Crystal & Symmetry & System & Method & Remark & Result & measured \\
\hline
Cd2P5 & F-43m & (111) surface & r2SCAN meta-GGA & may be polar & E_surf 0.7 J m⁻² & - \\
(001)-oriented Co2 N1 Pt2 surface & No. 139 & - & r2SCAN meta-GGA & - & E_surf 1.4 J m⁻² & - \\
Al2 Fe1 Li3 O6 & No. 96 & neutral V_{O}, O-rich & r2SCAN+U & - & energy of formation 5.5 eV & - \\
Cl2 F1 P1 Zn3 & No. 6 & - & HSE06 hybrid DFT & - & calculated direct band gap 2.12 eV & - \\
O6 V5 & No. 151 & - & r2SCAN meta-GGA & - & mean atomic volume 10 Å³ per atom & - \\
Ga2SbAs & I-42d & - & HSE06 hybrid DFT & - & calculated direct band gap 1.07 eV; calculated band gap with SOC 0.90 eV & GaAs0.5Sb0.5 (alloy, F-43m): band gap 0.81 eV \\
Tl2Rh5O10 & P21/m & - & r2SCAN meta-GGA & - & bulk modulus K 69 GPa & - \\
(10-2)-oriented B1 Co16 P8 Si7 surface & No. 1 & no spin & r2SCAN meta-GGA & - & E_surf 2.2 J m⁻² & - \\
B4 H1 K2 N5 & No. 14 & - & r2SCAN meta-GGA & - & volumetric mass density 1.95 g/cm3; cohesive energy (E_coh) 5.42 eV/atom & - \\
O8 Ti3 Zn2 & No. 186 & - & r2SCAN meta-GGA & - & electron polaron level below the CBM 1.11 eV; EST (electron) 0.41 eV & - \\
Hf1 S5 Y2 & No. 62 & - & r2SCAN+rVV10 & - & mean atomic volume 20 Å³ per atom & volume 19.96 Å³/atom (diffraction) \\
N2 W1 Zn1 & No. 194 & - & HSE06 hybrid DFT & - & calculated bandgap energy 1.0 eV & - \\
Cl34 La12 O1 & No. 6 & site: La5 & an estimate of Ce³⁺'s light (PBEsol ΔSCF and a learned potential's force constants, scaled to measurement) & - & est. Ce(III) 5d-to-4f transition energy in emission 3.38 eV & - \\
kesterite Ag2ZnSiSe4 & - & - & the study of doping limits (r2SCAN, against HSE06's band edges) & - & n-type Fermi-level limit below EC 0.73 eV; lowest Fermi level attainable by p-type doping, referenced to the VBM 0.24 eV; lower of the n-type and p-type doping limits 0.24 eV & - \\
Cu1 Ir16 O48 Y7 & No. 157 & - & r2SCAN meta-GGA & - & bulk modulus K 148 GPa & - \\
Co15 Lu1 S32 Zn8 & No. 160 & - & r2SCAN meta-GGA & - & heat of formation -0.7 eV/atom & - \\
Ag2 Ga1 In1 O4 & No. 164 & - & HSE06 hybrid DFT & - & heat of formation -1.1 eV/atom & - \\
ordered InSe0.25S0.75 & No. 31 & - & r2SCAN+rVV10 & - & total magnetic moment per atom 0.0 Bohr magnetons per atom & - \\
Fe1 Mg5 O8 Si1 & No. 71 & - & HSE06 hybrid DFT & - & heat of formation -2.6 eV/atom & - \\
Ti9N10 & Cmmm & - & r2SCAN meta-GGA & - & heat of formation -1.8 eV/atom & - \\
InAs2O6 & P21/c & neutral O vacancy & HSE06 hybrid DFT & - & ΔM_tot per vacancy 0.00 μB & - \\
CaMn2O4 & Pnma & ion: Ca, by: vacancy, directions: 1 & a search for hops corrected in HSE06 (with a learned potential, which alone relaxed some or all structures) & - & Em(V_Ca) along the lowest-barrier path (HSE06) 0.48 eV & - \\
Ba2Fe2OSe2F2 & I4/mmm & - & HSE06 hybrid DFT & - & calculated bandgap energy 3.1 eV & - \\
O32 Sm2 Sr29 & No. 139 & - & r2SCAN meta-GGA & - & mean atomic volume 17 Å³ per atom & - \\
Bi1 O3 Rh1 & No. 63 & gap: HSE06, wavelength: 589, thickness: 500 & r2SCAN with independent particles and HSE06's gap, at 589 nm & - & refractive index at 589 nm (for photon energies below the direct gap) 3.23; birefringence Δn at 589 nm for a photon energy below the direct gap 0.304 & - \\
Cl48 Gd1 Na1 Pb6 Th8 & No. 147 & - & r2SCAN+rVV10 & the magnetic order is undecided & total magnetic moment per atom 0.1 Bohr magnetons per atom & - \\
(10-10)-oriented Hf2 Hg1 N2 Sc1 surface & No. 194 & - & r2SCAN meta-GGA & - & E_vac − EF 3.7 eV & - \\
Zr5Pt2Cu3In3Sn2 & C2 & - & r2SCAN+rVV10 & - & formation energy ΔEcp relative to the most competing phases 26 meV per atom & - \\
O4 Rh1 Ta1 & No. 35 & - & r2SCAN meta-GGA & - & r2SCAN-calculated ε_inf 7.59 & - \\
aluminum arsenate & No. 109 & - & r2SCAN meta-GGA & - & volumetric mass density 5.12 g/cm3; formation energy ΔEcp relative to the most competing phases 22 meV per atom; cohesive energy (E_coh) 5.12 eV/atom & AlAsO4 (trigonal, P3121): density 3.359 g/cm³ \\
Ge1 O6 Pa2 & No. 2 & - & r2SCAN meta-GGA & - & heat of formation -3.2 eV/atom & - \\
(010)-oriented As1 O5 Sb1 surface & No. 19 & - & HSE06, as a correction to r2SCAN+rVV10 & - & IP (HSE06) 10.74 eV & - \\